Simulation summary

Formula  Symmetry  Case  Method  Remark  Result  measured
Cu  Fm-3m  -  GFN1-xTB (tight binding)  -  modulus of rigidity (Hill average) 17.89 GPa; VRH Young's modulus 49.58 GPa; single-crystal elastic constant C11 86.84 GPa; single-crystal elastic constant C12 64.76 GPa; single-crystal elastic constant C44 24.74 GPa; Poisson's ratio (Voigt–Reuss–Hill average) 0.385  shear modulus 46 GPa (298 K, annealed), Young's modulus 124 GPa (bulk), C11 168.4 GPa (cubic, single crystal, 298 K), C12 122.1 GPa (fcc), C44 75.3 GPa, Poisson's ratio 0.34 (isotropic)
β-Sn  I41/amd  at 4 GPa  GGA-PBEsol  -  D(E) averaged from about 0.2 eV below to about 0.2 eV above EF 0.435 states/eV per atom; Fermi velocity averaged over the Fermi surface 13.42 10⁵ m/s; intraband plasma frequency ωp (isotropic average) 9.485 eV; ωp (basal plane) 9.738 eV; intraband plasma frequency ωp (E ∥ c) 8.958 eV; direction-averaged resistivity scaling figure of merit (ρ0λ) 7.978 10⁻¹⁶ Ω m²  -
hexagonal La2O3  P-3m1  -1% uniaxial strain along [11-20]  PBE+D3(BJ)  -  theoretical band-gap energy 3.8 eV  unstrained La2O3 (P-3m1): band gap 5.34 eV (optical spectra)
AlIn3P4  P-43m  -  GGA-PBEsol  -  V/N 24 Å3/atom  -
SrPd2P2  Fmmm  -  GGA-PBEsol  -  V/N 17 Å3/atom  SrPd2P2 (I4/mmm): volume 17.48 Å³/atom (diffraction)
YLuV2O8  I-4m2  -  GGA-PBEsol  -  ρ_calc 5.288 g/cm3; ⟨dNN⟩ 1.802 Å; a 7.063 Å; unit-cell edge length c 6.217 Å; mean Lu–neighbor distance (8 nearest neighbors) 2.326 Å; mean Y–neighbor distance (8 nearest neighbors) 2.345 Å  -
TiSi3C4  P-4m2  +1% biaxial strain in the (001) plane  GGA-PBEsol  -  conduction-band effective mass 0.38 m_0  -
Cd2ZnTe3  I-4m2  -  PET-OMAD-S (machine-learned potential)  -  V/N 32 Å3/atom  -
Heusler ScPd2Sn  Fm-3m  -  GGA-PBEsol  -  V/N 17 Å3/atom  volume 17.19 Å³/atom (diffraction)
zincblende zinc sulphide  F-43m  -1.5% uniaxial strain along [001]  LDA  -  V/N 18 Å3/atom  unstrained ZnS (F-43m): volume 19.09 Å³/atom (diffraction)
PtCoO2 delafossite  -  +3% biaxial strain in the (0001) plane  GGA-PBEsol  -  a 2.895 Å; unit-cell edge length c 17.43 Å; ρ_calc 11.26 g/cm3; ⟨dNN⟩ 1.928 Å; distance from platinum to the closest atom in its first coordination shell 1.979 Å; maximum distance from Pt to its first-shell neighbors 1.979 Å  unstrained PtCoO2 (delafossite, R-3m): a = 2.823, c = 17.808 Å (hexagonal setting, powder XRD)
Sc4As3P  Pm-3m  -  PET-OMAD-S (machine-learned potential)  -  polycrystalline shear wave velocity 3.352 km s⁻¹; θD^el 412.9 K  -
SiC  P3m1  +1% uniaxial strain along [1-100]  PET-OMAD-S (machine-learned potential)  -  V/N 11 Å3/atom  unstrained SiC (51-layer polytype, R3m): volume 10.34 Å³/atom (diffraction)
ScGaAl2N4  P4mm  -  GGA-PBE  doubtful: it includes the strain energy of another functional's geometry  formation energy per atom -1.0 eV/atom  -
In2AlN3  Imm2  on the lattice of Ga2AlN3  LDA  -  theoretical smallest direct gap 1.662 eV  -
Cs2HF  P4/mmm  -  PET-OMAD-S (machine-learned potential)  -  K0 18 GPa  -